Calculated properties

formula, symmetry, case, theory, result, measured
Cs5BaTaP4, Cc, -, r²SCAN+rVV10, V_zz(Ba) -13.4 ×10²¹ V/m²; quadrupole asymmetry parameter for barium 0.48; abs(C_Q) for Ba 76.2 MHz; Ba NQR frequency ν_NQR (highest line) 39.5 MHz; V_zz(Ta) -3.86 ×10²¹ V/m²; quadrupole asymmetry parameter for tantalum 0.84, -
GaZrBr7, Pc, -, r²SCAN+rVV10, VB1–VB2 splitting 0.00 eV, -
C11H8FNO, P-1, -, r²SCAN + spin-orbit coupling, band gap E_g including spin-orbit coupling (r2SCAN) 2.74 eV, -
Nb3WB4, Pm, -, r2SCAN, interband ε_2 at 3 eV 15; interband ε_2 at 5 eV 13, -
BiCu2AlSe4, I-42m, -, r²SCAN+rVV10, minimum aluminum–selenium bond distance d_min 2.40 Å; minimum copper–selenium bond distance d_min 2.43 Å; minimum bismuth–selenium bond distance d_min 2.83 Å, -
Cs2HAsO4·2H2O, P2_1/c, -, r²SCAN shifted to the HSE06 gap, long-wavelength limit of the optical refractive index n_∞ 1.58; high-frequency dielectric constant 2.49; refractive index at 589 nm 1.59; long-wavelength birefringence 0.021; birefringence at 589 nm 0.022; Abbe number V_d 62, -
Y3Ni7B2, R-3m, -, r2SCAN, g(E_F) 0.59 per eV per atom, -
copper oxysulfate, Pnnm, -, r²SCAN+U, V_zz(S) 2.70 ×10²¹ V/m²; quadrupole asymmetry parameter for sulfur 0.88; abs(C_Q) for S 4.53 MHz; S NQR frequency ν_NQR (highest line) 2.54 MHz, -
Am2Zr7O16, R-3, -, r2SCAN, average atomic basin volume of americium from Bader analysis 19.8 Å^3; average atomic basin volume of zirconium from Bader analysis 10.1 Å^3; average atomic basin volume of oxygen from Bader analysis 13.0 Å^3, -
Hf2Co7, Fmmm, -, r2SCAN, net magnetization 1.1 μ_B/atom, -
Sc4GaGeN2, P-6m2, -, r2SCAN, cell volume per atom 16 Å³ per atom, -
CsPbVI6, P1, -, r²SCAN+U+rVV10, N_v at 300 K 1.4e+20 cm⁻³; energy offset ΔE to the next same-spin valence band 0.05 eV; energy offset to the valence-band maximum of the other spin channel 0.06 eV, -
Ta6InSb, Pm-3, -, r2SCAN, real part of the dielectric function at 633 nm 4.8; absorptive part ε_2 of the complex permittivity for 633 nm light 28, -
cobalt pyrovanadate, C2/m, -, HSE06, maximum magnitude of the atomic-sphere moment μ(Co) 2.61 μB, -
Ba4LaSn3O12, Im-3m, -, r2SCAN, net μ_spin (SOC) 1.00 μB per formula unit, -
Ti2Ta2VB6, Cmmm, -, r2SCAN, ⟨ε_2^inter⟩ (800–2500 nm) 39, -
Rh2CuSb, I4/mmm, -, r2SCAN, interband ε_2 at 3 eV 10; interband ε_2 at 5 eV 6.4, -
Rh4IrPd, P4/mmm, -, r2SCAN, resistivity–mean free path product along the worst axis 5.20 ×10⁻¹⁶ Ω m², -
LaMgCuAu, F-43m, -, r2SCAN, interband ε_2 at 0.5 eV 39; interband ε_2 at 0.75 eV 33; interband ε_2 at 1 eV 28; interband ε_2 at 1.25 eV 23; interband ε_2 at 1.5 eV 23; interband ε_2 at 2 eV 12, -
TiRu3Be8, P3m1, 99Ru Mössbauer spectrum, r2SCAN, average Mössbauer isomer shift (IS) referenced to ruthenium metal -0.16 mm/s, -
fluorite-type cobalt disilicide, -, -, r2SCAN, Drude plasma energy ħΩ_p 6.54 eV; RMS Fermi velocity 7.98 ×10⁵ m/s; ρ·λ 9.33 ×10⁻¹⁶ Ω m², plasma energy = 5.8 eV (optical)
Y2CuGe, Amm2, -, r2SCAN, Y 4d orbital occupancy per atom 2.0; centre of gravity of the occupied Y 4d states with respect to the Fermi energy -1.95 eV; Cu 3d orbital occupancy per atom 9.7; centre of gravity of the occupied Cu 3d states with respect to the Fermi energy -3.29 eV; Ge 4s orbital occupancy per atom 1.4; centre of gravity of the occupied Ge 4s states with respect to the Fermi energy -8.64 eV, -
Sc3MgCo2, P4/mmm, -, r2SCAN, d ln μ/d ln V of the magnetic moment μ 1.20; bulk modulus under hydrostatic loading 71.4 GPa, -
Cu2ZnSiTe2S2, Fmm2, -, r2SCAN, hole effective mass along the a axis 0.21 m0; effective hole mass parallel to b 1.4 m0; m_h* along c 3.1 m0, -
Ba2Au2In, P4/mbm, -, r2SCAN, shortest Au–Au distance 2.92 Å; minimum barium–gold bond distance d_min 3.24 Å; minimum gold–indium bond distance d_min 3.38 Å, -
C19H17NO3, P-1, -, r²SCAN+rVV10, cell volume per atom 9 Å³ per atom, "volume = 9.63 Å³/atom (296 K, diffraction)"
Sr2MgPd4Si3, P-4m2, -, r2SCAN, interband ε_2 at 0.5 eV 80; interband ε_2 at 0.75 eV 45; interband ε_2 at 1 eV 29; interband ε_2 at 1.25 eV 20; interband ε_2 at 1.5 eV 17; interband ε_2 at 2 eV 10, -
LaYAlGe, Amm2, -, r2SCAN, cell volume per atom 26 Å³ per atom, -
potassium oxopentachloromolybdate(V), I4mm, -, r²SCAN+U+rVV10, E_above_hull 22 meV/atom; density 2.74 g/cm^3, -
Nd2MgIrO6, P2_1/c, -, r2SCAN, effective hole mass parallel to b 2.5 m0; m* of holes at 12° from the a-axis 8.7 m0; valence-band hole effective mass at an angle of 12° to the reciprocal axis c* 35 m0, -
Cs3Sc2As3, P2_1/m, -, r²SCAN+rVV10, minimum scandium–arsenic bond distance d_min 2.60 Å; minimum cesium–arsenic bond distance d_min 3.53 Å, -
LiMnFeF6, P321, -, r²SCAN+U, compression modulus 83 GPa, -